Calculated properties

[r2SCAN meta-GGA] NaLa2BiO6 in P2_1/c: mass loss as O2 in the first decomposition step = 1.3 %
[r2SCAN+rVV10] TiCCl4F4 in P-1: cell volume per atom = 20 Å³/atom
[r2SCAN meta-GGA] Rb2MnCl6 in Fm-3m: maximum local magnetic moment = 2.92 μ_B, J_s = 0.00 T, lowest energy among non-FM spin configurations, referenced to FM = -3 meV per magnetic atom
[HSE06, on r2SCAN's cells] TlCuHfSe3 in Cmcm: pressure coefficient of the HSE06 band gap = -6.0 meV per GPa
[r2SCAN linear response] rhombohedral perovskite lanthanum chromite: width of the magnon spectrum calculated by linear response = 58 meV, Weiss constant θ from linear-response J_ij = -353 K, spin-wave velocity (linear response) = 20.0 km s⁻¹; vs experiment: LaCrO3 (Pnma): Curie-Weiss temperature -600 K
[r2SCAN meta-GGA] CaLu2Ag2S5 in Cm: cell volume per atom = 21 Å³/atom
[HSE06 hybrid DFT] Cu2ZnI4 in P-42m: computed smallest direct gap = 2.78 eV; vs experiment: Cu2ZnI4 (I-42m): band gap 3.1 eV (film, optical absorption)
[r2SCAN meta-GGA] ScMgCuP2 in P3m1: ρ = 3.68 g/cc, cohesive energy = 4.24 eV/atom, DOS at E_F = 0.04 per eV per atom
[r2SCAN meta-GGA] TmWIr8 in P4/m: ρ = 20.71 g/cc, DOS at E_F = 0.669 per eV per atom
[DFT (PBEsol)] Ti5VGa2 in Pm: cell volume per atom = 15 Å³/atom
[r2SCAN+rVV10] TlLuSe2 in P6_3/mmc: ρ = 8.15 g/cc, energy relative to the most stable decomposition products = -71 meV atom⁻¹, cohesive energy = 4.63 eV/atom
[r2SCAN+rVV10] LuAlCl6 in C2: cell volume per atom = 25 Å³/atom
[r2SCAN+rVV10] UNbO4(OH)2 in P2_1/c: maximum local magnetic moment = 0.87 μ_B, J_s = 0.00 T, lowest energy among non-FM spin configurations, referenced to FM = -1 meV per magnetic atom
[r2SCAN meta-GGA] Li2La6As7 in R-3: cell volume per atom = 28 Å³/atom
[r2SCAN meta-GGA] GdRh2Si in Cmcm: shear modulus G = 54.1 GPa, E-modulus = 145 GPa
[r2SCAN+rVV10] K2BaCu3As3 in P-62m: compression modulus = 52 GPa
[PBE force theorem, Monte Carlo] CsCoFeO4 in P312, transition: Néel: force-theorem Neel temperature = 1817 K
[r2SCAN meta-GGA] PdGeF8 in C2/c: magnetization M = 0.0 μB per atom
[DFT (PBE)] GeSi2Se4S2 in Fdd2: ρ = 3.01 g/cc, energy relative to the most stable decomposition products = 33 meV atom⁻¹, cohesive energy = 3.71 eV/atom
[r2SCAN+rVV10] LiSbO2 in C2/c: cell volume per atom = 14 Å³/atom
[r2SCAN+rVV10] RbNaMn2P2 in P4/nmm: magnetization M = 0.0 μB per atom
[DFT (PBE)] FeCrF6 in R-3: cell volume per atom = 13 Å³/atom
[DFT (PBE)] V5B4S4 in C2/m: shear modulus G = 130 GPa, E-modulus = 301 GPa
[r2SCAN+rVV10] Li2TcI6 in C2/m: ρ = 5.08 g/cc, energy relative to the most stable decomposition products = 87 meV atom⁻¹, cohesive energy = 2.73 eV/atom, DOS at E_F = 0.20 per eV per atom